Simulation summary

With r2SCAN, we obtain for La2LuTaO7 (space group #65) a volume of 14.5 Å³/atom.

Calculations on tetragonal BaTiO3 with PBE yield a volume of 13.5 Å³/atom. Measurements on it find a volume of 12.81 Å³/atom (298 K, diffraction).

Calculations on Ag5CuSn6 (space group P-3m1) with LDA yield a volume of 20.9 Å³/atom.

With LDA, we obtain for Ba2TiSnO6 (space group #225) (at 3 GPa) a volume of 12.7 Å³/atom.

Calculations on Cu (space group Fm-3m) with PET-OMat-S (machine-learned potential) yield a volume of 11.8 Å³/atom. Experimentally, it has a volume of 11.81 Å³/atom (diffraction).

With PET-OMAD-S (machine-learned potential), we obtain for GaInAsSb (space group P3m1) a volume of 28.4 Å³/atom.

With PET-OMat-S (machine-learned potential), we obtain for SiGe5N8 (space group #6) (biaxial ε_∥ = -3%, (001) plane) a volume of 11.9 Å³/atom.

With MACE-MPA-0+D3(BJ) (machine-learned potential), we obtain for ScAlO3 (space group #161) a volume of 9.8 Å³/atom. In experiments on ScAlO3 (Pnma), the volume is 9.30 Å³/atom (283 K, diffraction).

Calculations on MnFe2Co4Ni5 (space group #47) (at 8 GPa) with MEAM (force field) yield a volume of 10.8 Å³/atom.

With optB88-vdW, we obtain for AgZn3 (space group P-6m2) (+2.4% biaxial strain in the (0001) plane) a volume of 16.4 Å³/atom.

With PBE+D3(BJ), we obtain for SnO (space group #36) a volume of 17.5 Å³/atom. Experiment gives SnO (Cmc21) a volume of 19.88 Å³/atom (diffraction).

Calculations on chalcopyrite CuGaSe2 (space group #122) (at 4 GPa) with PET-OMat-S (machine-learned potential) yield a volume of 21.4 Å³/atom. Experimentally, CuGaSe2 (I-42d) at ambient pressure has a volume of 21.76 Å³/atom (293 K, diffraction).

Calculations on Pb3Ge7C2 (space group #8) with optB86b-vdW yield a volume of 23.4 Å³/atom.

With PET-OMat-S (machine-learned potential), we obtain for Ge7Sn (space group #156) a volume of 25.5 Å³/atom.

With MACE-MPA-0 (machine-learned potential), we obtain for MnTaP2 (space group P-3m1) a volume of 14.0 Å³/atom.

With PBE, we obtain for rutile VO2 (space group #136) (collinear AFM, moments changing sign from one (101) plane to the next) a volume of 9.9 Å³/atom. Measurements on VO2 (P42/mnm) find a volume of 9.77 Å³/atom (diffraction).

With PET-MAD-S 1.6 (machine-learned potential), we obtain for PtTa4C4Sn (space group #156) (at 4.5 GPa) a volume of 15.4 Å³/atom.

With PBEsol, we obtain for GeSi3C4 (space group P3m1) (-1% biaxial strain in the (0001) plane) a volume of 10.5 Å³/atom.

Calculations on Ta4CN2 (space group #139) with r2SCAN yield a volume of 12.0 Å³/atom.

With AM05, we obtain for InGaN2 (space group #156) (biaxial ε_∥ = +1.5%, (11-20) plane) a volume of 13.9 Å³/atom.

With rigid-ion Morse (force field), we obtain for cubic CaZrO3 (space group #221) (at 1.5 GPa) a volume of 13.9 Å³/atom. In experiments on CaZrO3 (Pm-3m) at ambient pressure, the volume is 12.99 Å³/atom (diffraction).

With PW91, we obtain for Pt2Ga3 (space group #164) a volume of 17.2 Å³/atom. When Pt2Ga3 (P-3m1) is measured, the volume is 15.95 Å³/atom (diffraction).

With AM05, we obtain for CuAu-ordered Ga2SbAs (space group P-4m2) a volume of 25.7 Å³/atom.

With PBE, we obtain for CuSeS (space group Pca21) a volume of 18.1 Å³/atom.

With PBE, we obtain for SrCeO3 (space group P3m1) (-1% biaxial strain in the (0001) plane) a volume of 15.6 Å³/atom.

With r2SCAN+D3(BJ), we obtain for HfPtS2Se2 (space group #156) a volume of 21.9 Å³/atom.

With PBE, we obtain for IrPt3Si4 (space group #6) a volume of 15.1 Å³/atom.

Calculations on HfZr3O8 (space group #38) (biaxial ε_∥ = -0.5%, (010) plane) with PET-OMat-S (machine-learned potential) yield a volume of 11.4 Å³/atom.

Calculations on Cu2O (space group #224) with PBEsol yield a volume of 12.6 Å³/atom. Experiment gives it a volume of 12.96 Å³/atom (diffraction).

With MACE-MPA-0 (machine-learned potential), we obtain for Ni2GeSi (space group #11) a volume of 12.9 Å³/atom.

Calculations on GaSc3AlN5 (space group #160) with PBE yield a volume of 10.6 Å³/atom.

With PBEsol, we obtain for CsGa7 (space group #166) (-3% uniaxial strain parallel to [1-100]) a volume of 22.7 Å³/atom. In the lab, unstrained CsGa7 (R-3m) shows a volume of 22.97 Å³/atom (diffraction).